YSc2Rh (Pnma, no. 62) was studied in DFT (r2SCAN), where its rigidity modulus equals 19 GPa and its elastic modulus equals 51 GPa.
Within hybrid DFT (HSE06), Pr2Ti2O5S2 (I4/mmm, no. 139) (remark: 4f levels left out) is found to have a calculated band gap of 2.0 eV.
Within DFT (r2SCAN), ScMnPt2 (012) (Pmmm, no. 47) is found to have a vacuum work function of 4.2 eV.
tetragonal gamma-LiAlO2 was studied in r2SCAN+rVV10, where its E_f equals -3.0 eV per atom. In the lab, LiAlO2 (P41212) shows a formation enthalpy of -1188.7 kJ/mol (γ, 298.15 K, solution calorimetry).
Within G0W0@HSE06, RbCrF6 (R-3) (start: HSE06) is found to have a G0W0 quasiparticle band gap with an HSE06 starting point of 4.08 eV, a spin-conserving Eg^dir (G0W0/HSE06) of 4.08 eV, a spin splitting of the conduction band edge (HSE06+G0W0) of 0.00 eV and a VBM exchange splitting ΔEex (G₀W₀/HSE06) of 0.00 eV.
Within DFT (r2SCAN), CuHf7Zr8O32 (I-42m) is found to have a bulk elastic modulus of 209 GPa.
Within the study of a defect in DD-RSH-CAM (with r2SCAN's lattice and size correction), a Na dopant on a Ca site in SrCa2WN4 (Pbca, no. 61) is found to have a DD-RSH-CAM donor ionization energy of 3.30 eV, a DD-RSH-CAM acceptor transition level of the defect relative to the valence band maximum of 1.11 eV and a distance of the deepest charge transition level from the closer band edge, calculated with DD-RSH-CAM of 1.11 eV.
Within DFT (r2SCAN), the (230) surface of YMg4Cu (Cmmm) is found to have a vacuum work function of 3.7 eV.
HfSnO4 (Cmmm) (carriers: electrons) was studied in HSE06 with spin-orbit coupling where it matters, at 300 K, where its conduction-band DOS effective mass from HSE06 equals 0.36 m_0.
YIrAl (100) (Pnma, no. 62) was studied in DFT (r2SCAN), where its γ_surf equals 1.5 J/m2.
Within DFT (r2SCAN), Bi3InO7 (C2221, no. 20) is found to have an E_f of -1.2 eV per atom.
Cu7In8SnTe16 (I-4, no. 82) was studied in HSEsol, where its average volume per atom equals 31 Å^3/atom.
A Cu dopant on a Mg site in MgHgSi2As4 (I-4, no. 82) was studied in the study of a defect (r2SCAN, along one configuration coordinate), where its full width at half height of the defect luminescence band at 300 K equals 0.17 eV.
BeHfTe (010) (Cmcm, no. 63) (slab: large) was studied in RPBE, where its adsorption energy of atomic hydrogen at the GGA-RPBE level equals 0.03 eV, its ΔE_ads(OOH) at the RPBE level equals 4.514 eV and its RPBE adsorption energy difference ΔE_H − ΔE_OOH equals -4.49 eV.
Within DFT (r2SCAN), interstitial O in Sc2Ti2N3 (C2/m) is found to have a single-atom oxygen binding energy in the host of 5.23 eV, a volume occupied by a single inserted O atom of -1.7 Å^3 and an O-induced change in net cell magnetic moment (one atom added) of 0.00 Bohr magnetons.
monoclinic InGaO3 (C2/m) was studied in DFT (r2SCAN), where its average volume per atom equals 12 Å^3/atom. When InGaO3 (P63/mmc) is measured, the volume is 11.42 Å³/atom (diffraction).
AlRu2O6 (P42/mnm, no. 136) was studied in DFT (r2SCAN), where its total magnetic moment per atom equals 0.0 Bohr magnetons per atom.
Ba3IrIn (P21/c, no. 14) was studied in DFT (r2SCAN), where its density ρ equals 6.06 g/cm³, its formation energy ΔEcp relative to the most competing phases equals 56 meV per atom, its cohesive energy (E_coh) equals 3.46 eV per atom and its N(EF) equals 0.81 per eV per atom.
Hg4BeSe5 (100) (I-4, no. 82) was studied in DFT (r2SCAN), where its γ_surf equals 0.2 J/m2.
Hg3OCl4 (P213) was studied in DFT (r2SCAN), where its average volume per atom equals 25 Å^3/atom. Experimentally, Hg3OCl4 (P213) has a volume of 24.81 Å³/atom (diffraction).
TiOsGe (110) (Ima2, no. 46) was studied in DFT (r2SCAN) (remark: on the Ti2Os side of (110), O next to Ti, H to Os and Ti), where its r2SCAN dissociative adsorption energy of H2O (adjacent fragments) equals -3.25 eV.
ZrNiSi (Pnma, no. 62) was studied in DFT (r2SCAN), where its elongation of the Wulff shape equals 1.05, its flatness of the minimum-surface-energy crystal shape equals 1.05, its dominant facet family's share of the equilibrium crystal shape (ECS) area equals 22.4 %, its average surface energy of the equilibrium crystal shape equals 2.18 J/m2, its nanoparticle formation energy (size 5 nm) equals -0.681 eV per atom and its sphericity of the equilibrium crystal shape equals 0.95.
Within DFT (r2SCAN), HfZr2O (010) (Pnna, no. 52) is found to have a vacuum work function of 4.1 eV.
Cs2NaGdCl6 (Fm-3m) was studied in DFT (r2SCAN) (remark: the magnetic order is undecided), where its largest atomic magnetic moment equals 6.94 Bohr magnetons, its magnetization equals 0.26 T and its energy of the lowest non-ferromagnetic order relative to the ferromagnetic state equals 0.0 meV per magnetic atom.